Simulation summary

Within DFT-PBEsol, trigonal sodium strontium aluminum fluoride NaSrAlF6 [P312] is found to have a volume of 14 Å³/atom. In experiments on NaSrAlF6 (Pna21), the volume is 12.72 Å³/atom (diffraction).